{"formula": "cubic NiS2", "xc": "BLYP", "bulk elastic modulus [GPa]": 74, "expt.": "bulk modulus = 109 GPa (vaesite, isothermal, linear P-V fit to 4 GPa, static compression)"}
{"formula": "Y3Ga5O12", "sg": "Ia-3d", "xc": "revPBE+D3", "volume per atom [Å3/atom]": 11.8, "expt.": "volume = 11.55 Å³/atom (diffraction)"}
{"formula": "Al", "sg": "Fm-3m", "xc": "PET-OMAD, Reuss's bound at 300 K, on a structure that the potential relaxed and DFT didn't", "bulk elastic modulus [GPa]": 73, "expt.": "bulk modulus = 72.2 GPa (fcc, 298 K)"}
{"formula": "full-Heusler MnPd2Sn", "xc": "vdW-DF-cx", "spin moment per Mn atom [μB]": 3.89, "expt.": "ordered moment = 4.2 μB (for Mn)"}
{"formula": "B2 AlCo", "xc": "PET-OMat (a learned potential that was trained on PBE), at its own relaxed structure and not DFT's", "formation energy [eV/atom]": -0.61, "expt.": "formation enthalpy = -110 kJ/mol (thermochemical measurement)"}
{"formula": "fluorite CaF2", "xc": "HSE06+D3", "unit-cell edge length a [Å]": 5.417, "expt.": "a = 5.45 Å"}
{"formula": "NaO6Si2V pyroxene", "xc": "vdW-DF3-opt2", "formation energy [eV/atom]": -2.69}
{"formula": "siderite (CFeO3)", "sg": "R-3c", "xc": "r2SCAN+D3", "remark": "D3 may have made this false", "spin moment per Fe atom [μB]": 3.42, "expt.": "ordered moment = 5 μB (calcite type, for Fe, neutron diffraction)"}
{"formula": "γ-Ag2WO4", "sg": "Fd-3m", "xc": "HSE06", "calculated VBM–CBM gap [eV]": 3.37, "expt.": "band gap = 3.21 eV (powder, diffuse reflectance)"}
{"formula": "InPS4", "sg": "I-4", "xc": "HSE06", "volume per atom [Å3/atom]": 25.4, "expt.": "volume = 23.87 Å³/atom (diffraction)"}
{"formula": "spinel CdCr2O4", "sg": "Fd-3m", "xc": "vdW-DF2", "spin moment per Cr atom [μB]": 2.42}
{"formula": "B2 IrZr", "xc": "BEEF-vdW", "unit-cell edge length a [Å]": 3.313, "expt.": "a = 3.318 Å (diffraction)"}
{"formula": "HoN", "sg": "Fm-3m", "xc": "r2SCAN0", "volume per atom [Å3/atom]": 14.2, "expt.": "volume = 14.47 Å³/atom (diffraction)"}
{"formula": "I4SeTl6", "sg": "P4/mnc", "xc": "optB88-vdW", "unit-cell edge length a [Å]": 9.266, "c [Å]": 9.776, "expt.": "a = 9.178, c = 9.675 Å (diffraction)"}
{"formula": "tetragonal scheelite BiO4V", "xc": "r2SCAN", "remark": "with the DFT code's ε∞", "static k value": 68.0, "expt.": "BiO4V (C2/c): static permittivity = 68 (ceramic, microwave frequency)"}
{"formula": "Na2Ti2Sb2O", "sg": "I4/mmm", "xc": "revPBE", "unit-cell edge length a [Å]": 4.192, "c [Å]": 17.005, "expt.": "a = 4.153, c = 16.56 Å (diffraction)"}
{"formula": "β-Ge3N4", "sg": "P63/m", "xc": "HSE06", "calculated VBM–CBM gap [eV]": 3.74}
{"formula": "Pb7O4(BO3)Br3", "sg": "C2/c", "xc": "LDA", "volume per atom [Å3/atom]": 20.0, "expt.": "volume = 21.17 Å³/atom (293 K, diffraction)"}
{"formula": "Heusler Co2MnSi", "xc": "r2SCAN+rVV10", "unit-cell edge length a [Å]": 5.571, "expt.": "a = 5.645 Å"}
{"formula": "CeNaP2Se6", "sg": "P21/c", "xc": "revPBE+D3", "calculated VBM–CBM gap [eV]": 0.28}
{"formula": "NdB6", "sg": "Pm-3m", "xc": "B3LYP", "volume per atom [Å3/atom]": 10.1, "expt.": "volume = 10.05 Å³/atom (diffraction)"}
{"formula": "rock-salt SnTe", "sg": "Fm-3m", "xc": "vdW-DF2", "c33 [GPa]": 85.0, "c44 [GPa]": 14.5, "c66 [GPa]": 14.5, "expt.": "C44 = 9.7 GPa (single crystal)"}
{"formula": "double perovskite Ba2MgO6W", "sg": "Fm-3m", "xc": "SCAN", "unit-cell edge length a [Å]": 8.091, "expt.": "a = 8.098 Å"}
{"formula": "rutile TiO2", "sg": "P42/mnm", "case": "on the r2SCAN+D4 structure", "xc": "r2SCAN", "optical permittivity ε_opt": 6.99, "expt.": "electronic permittivity = 7.37 (rutile, weighted mean over directions)"}